PBE+U gives YCrO$_4$ (No. 88) (remark: the magnetic order is undecided) a maximum local magnetic moment of 0.82 μB, a volume magnetization μ$_{0M}$ of 0.16 T and a ferromagnetic stabilization energy relative to the lowest competing magnetic order of 0.0 meV per magnetic atom.
r²SCAN gives LaCeOs$_4$ (No. 166) a B$_0$ of 205 GPa.
r²SCAN predicts that CaAgAl (No. 62) has a formation enthalpy of -0.34 eV per atom.
PBEsol predicts that Li2SrCdP2 (Pmc21) has a formation enthalpy of -0.74 eV per atom.
r2SCAN+U predicts that bixbyite-type Ni$_2$O$_3$ has a maximum local magnetic moment of 1.19 μB, a volume magnetization μ$_{0M}$ of 0.49 T, a Fermi-level spin polarization magnitude of 100 % and a ferromagnetic stabilization energy relative to the lowest competing magnetic order of 27.6 meV per magnetic atom.
r²SCAN gives SrOs$_2$O$_7$ (No. 63) a net magnetic moment μ of 0.00 μB per atom.
r2SCAN+D3 predicts that MgF$_2$·5H$_2$O (No. 60) has a formation enthalpy of -1.50 eV per atom.
r²SCAN gives Li$_3$OsO$_4$ (No. 43) a ρ$_{calc}$ of 6.66 g/cm³, an energy relative to competing phases of 52 meV/atom and a crystal binding energy relative to isolated atoms of 4.77 eV per atom.
r2SCAN+rVV10 gives KFePO$_4$ (No. 82) a formation enthalpy of -2.18 eV per atom.
r²SCAN predicts that Na$_3$O(NO$_2$) (No. 38) has a V/N of 13.2 Å³ per atom.
HSE06 predicts that BiGaO$_3$ (No. 161) has a formation enthalpy of -1.48 eV per atom.
r2SCANh predicts that Hf$_2$SnO$_6$ (No. 14) has a calculated energy band gap of 4.93 eV.
r2SCAN+rVV10 gives TiTaTe4 (P2/c) a net magnetic moment μ of 0.00 μB per atom.
r2SCAN+rVV10 predicts that K$_2$C$_2$O$_4$ (No. 55) has a formation enthalpy of -1.72 eV per atom. In experiments on it, the formation enthalpy is -1347 kJ/mol (powder, 298.15 K, solution calorimetry).
r²SCAN predicts that Na$_{10}$Pt$_3$Au$_7$ (No. 166) has a V/N of 20.3 Å³ per atom.
r2SCAN+U gives Li$_2$AlVO$_4$ (No. 74) a net magnetic moment μ of 0.00 μB per atom.
r²SCAN gives Ca$_5$NiCd$_4$ (No. 2) a V/N of 27.9 Å³ per atom.
r2SCAN+U predicts that RbCr(SO$_4$)$_2$ (No. 147) has a calculated smallest direct gap of 3.47 eV.
r2SCAN+rVV10 gives Cs2P4S11 (P1) a net magnetic moment μ of 0.00 μB per atom.
r²SCAN gives ReO3-type CaZrF$_6$ a calculated smallest direct gap of 7.70 eV.
r²SCAN predicts that SrBiI (No. 129) has a B$_0$ of 32 GPa.
r²SCAN predicts that Sr$_2$Sn (No. 225) has a calculated smallest direct gap of 0.71 eV.
HSE06 predicts that Li$_2$BO$_2$F (No. 26) has a calculated energy band gap of 7.26 eV.
r²SCAN predicts that LiCa$_2$Ir$_3$ (No. 166) has a net magnetic moment μ of 0.21 μB per atom.